First-principles data

Compound	Symmetry	System	Method	Remark	net magnetic moment μ [Bohr magnetons per atom]	experiment
L12 Fe3Pt	Pm-3m	-	LDA	-	0.00	saturation moment per atom = 2.15 μB
AgCuF6	No. 148	(11-20) in-plane biaxial strain of +1.2%	TASK	-	0.00	-
CoCuPt8	No. 65	-	HSE06	-	0.58	-
Cu4MnSe4	I-42m	at 8 GPa	LDA	-	0.33	-
GdTlS2	R-3m	-	LDA+U	-	1.75	-
Ca2VO3	No. 12	-	HSE06	-	0.00	-
VZn2	No. 191	cell parameters taken from VCu2	r2SCAN	-	0.60	-
FeNi5	No. 65	-	PBEsol	-	0.98	-
Cs2KMoBrF5	No. 107	(001) in-plane biaxial strain of -1.5%	HSE06	-	0.30	-
MgMn2Zn4O7	No. 160	-	HSE06	not the ground state	0.71	-
Fe4Cu5	No. 139	-	PBEsol+SOC	-	1.12	-
TiPt2Se4Te2	No. 164	-	rVV10	-	0.03	-
Ta2VMnCo2	C2/m	-	optPBE-vdW	-	0.19	-
BaCu3O4	Cmmm	+3% uniaxial strain along [001]	LDA	-	0.00	-
Mn4Zn3GaSi4	No. 38	-	PBEsol	-	0.62	-
NbMn4Pb	No. 216	-	PBEsol	-	0.63	-
NaRuF6	R-3	-	r²SCANh	-	0.38	-
L12 CrPd3	-	-	SCAN+rVV10	not the ground state	0.78	-
MnCo4Ga3	No. 166	(0001) in-plane biaxial strain of -2.4%	HISS	-	1.40	-
Fe2CrCSn	No. 123	ε_[001] = -1.5%, uniaxial	r2SCAN	-	1.26	-
Mn2RuAl3	No. 123	-	PBEsol	-	0.68	-
Sc3Mn2Pd	No. 123	-	HSE06	-	1.34	-
CsOsF6	No. 148	ε_[1-100] = +3%, uniaxial	r²SCAN0	-	0.38	-
Sr2PtCo3	No. 166	-	r2SCAN	-	0.72	-
ZrRuSn	P-62m	on the lattice of ZrRuAl	revTPSS	-	0.06	-
CoPt8	No. 139	under an applied pressure of 10 GPa	mBEEF	-	0.37	-
NbCoPb	No. 216	cell parameters taken from NbIrPb	LDA	-	0.00	-
Rh7Co	No. 225	-	optB86b-vdW	not the ground state	0.39	-
cubic double perovskite Ba2ErTaO6	-	-	PBEsol+SOC	-	0.29	-
MnPdCuGe2	No. 119	-	r2SCAN	-	0.77	-
Mn3HgTe4	P1	+3% uniaxial strain along [010], other dimensions held	HSE06	-	0.00	-
CoCu5	Cmmm	-	r²SCAN+rVV10	-	0.29	-